According to GGA-PBEsol, UNi2P2O10 in P-1, triclinic has an elastic Debye temperature of 404.5 K.

In the lab, unstrained Cu2HgSnS4 (I-42m) shows an optical gap of 0.9 eV (at an unstated temperature). At the N12-SX level, stannite-type Cu2HgSnS4 (-3% (001) biaxial strain, out-of-plane dimension fixed) shows a computed band gap of 0.9 eV.

According to HSE, Nb3In in Pm-3n, cubic (+1.5% [110] uniaxial strain) has a density of states within about 0.2 eV of the Fermi level of 1.004 states/eV per atom.

According to HSE, BaIrPtO6 in P312 (-0.5% biaxial strain in the (0001) plane) has a computed band gap of 1.0 eV.

At the r²SCAN level, a sheet of tantalum disulphide shows a work function of 5.1 eV.

According to GGA-PBEsol, Zn2SnTe4 in I-42m has a computed smallest direct gap of 0.382 eV.

According to r²SCAN, AgIn5 in I4/mcm (at 1 GPa) has a volume of 24 Å³ per atom.

At the r²SCAN level, KIF in I4/mmm, tetragonal shows an elastic constant C11 of 40.14 GPa, an elastic constant C12 of 4.53 GPa, an elastic constant C13 of 12.78 GPa, an elastic constant C33 of 72.20 GPa and an elastic constant C44 of -1.94 GPa.

According to DSH, C3Br5AuClN in P21/m (remark: doubtful: the cell's symmetry or starting geometry may have kept it from a lower structure) has a computed band gap of 5.3 eV.

According to MS2, MgAgP in P4/nmm has a volume of 17 Å³ per atom.

At the HSE03 level, Co3Ge in Fm-3m, cubic shows a density of states within about 0.2 eV of the Fermi level of 0.421 states/eV per atom, a spin polarisation near the Fermi level of -38.77 % and a largest spin moment on one atom of 1.942 μB.

At the PET-OMat-S (machine-learned potential) level, Pb2GeCdTe4 in Cmmm shows a bulk modulus of 41 GPa.

At the r²SCAN level, V3NbAl2N2 in P3m1 (-1.5% biaxial strain in the (11-20) plane) shows a lattice constant a of 2.861 Å, a lattice constant c of 13.28 Å, a density of 5.708 g/cm³, a mean distance to the nearest neighbour of 2.183 Å, a shortest distance from V to its first shell of neighbours of 1.978 Å and a longest distance from V to its first shell of neighbours of 2.012 Å.

At the GGA-PBEsol level, Ta8W in I4/mmm, tetragonal (sheared by +1.8% between the [100] and [001] axes) shows a density of states within about 0.2 eV of the Fermi level of 1.190 states/eV per atom, an energy relative to the unstrained cell of 1.444 meV/atom and a shear stress of 1.448 GPa.

At the r²SCAN level, Ti2Pt2In in P4/mbm shows a density of states within about 0.2 eV of the Fermi level of 0.646 states/eV per atom.

At the optPBE-vdW level, Cu2ZnGeSTe3 in Cm, monoclinic shows a density of states within about 0.4 eV of the Fermi level of 0.153 states/eV per atom.